Calculated properties

Formula & Space group & System & Theory & Atomic volume [Å³ per atom] & experimental value \\
\hline
ordered Zr$_{0.75}$Ti$_{0.25}$PtSi & Pm & +2% (001) biaxial strain & r²SCAN & 16.4 & - \\
willemite-II Si3N4 & I-43d & -2% uniaxial strain along [111] & GFN1-xTB (tight binding) & 10.3 & unstrained Si3N4 (P63/m): volume = 10.42 Å³/atom (diffraction) \\